Simulation summary

According to HSE12s, ScBiTe (P4/nmm) has a calculated band gap Eg of 0.00 eV.
According to MACE-MPA-0 (machine-learned potential), GdScO3 (P2_1/m) has a Hill shear modulus of 42.25 GPa, an aggregate Young's modulus Y (VRH) of 106.9 GPa, a Hill-averaged Poisson ratio of 0.265, a longitudinal wave speed cL in a polycrystal of 4.835 km/s, a transverse sound velocity vt of the polycrystalline aggregate of 2.733 km/s and a Debye temperature from elastic constants of 369.5 K. Experiment gives GdScO3 (Pnma) a longitudinal speed of sound of 6.57 km/s (averaged as for a polycrystal, from the elastic constants) and a transverse speed of sound of 3.55 km/s (averaged as for a polycrystal, from the elastic constants).